Computed values

rhombohedral La2Zn17 in R-3m, point defect Ca_La, substitution level 1/4 by r2SCAN => density of states within about 0.4 eV of the Fermi level 0.264 states/eV per atom
(110)-oriented tetragonal TiZrCN surface in P4/mmm, 4.5 Å slab by PBEsol => work function 2.9 eV
orthorhombic Sn3ZnO4 in Pmm2 by r2SCAN+D3(BJ) => electron effective mass 0.47 m_e
CdZnO2 in Cmmm by PBE => formation energy -1.2 eV/atom
(110)-oriented tetragonal NbNO surface in I41md, 7.0 Å slab by LDA => electron affinity 4.9 eV
Sb3GaS4Te2, free-standing 2D crystal by HSE06 (remark: doubtful) => ionization potential 5.3 eV
monoclinic YScSi2O7 in C2 by PBE => calculated band gap 4.8 eV
(110)-oriented gamma-TaNO surface, 3.7 Å slab by MACE-MPA-0 (machine-learned potential) => surface energy 0.8 J/m2
SiGe2N4 in I-42d, neutral Si vacancy, 28-atom cell by LDA => net spin moment of the cell 4 μB, largest spin moment on one atom 0.684 μB
CsBe2BO3F2 in R32, neutral Be interstitial, 36-atom cell by HSE06@PBE (remark: doubtful) => calculated widest gap near the Fermi level 3.724 eV [experimental value: undoped CsBe2BO3F2 (R32): optical gap 8.23 eV (UV absorption edge)]
Ti2BC in P21/m, (100) surface, 8.7 Å film by PBE (remark: doubtful: it includes the strain energy of another functional's geometry) => surface energy 1.6 J/m2
tetragonal KZn4As3 in P4/mmm by r2SCAN => lattice constant a 4.126 Å, lattice constant c 10.21 Å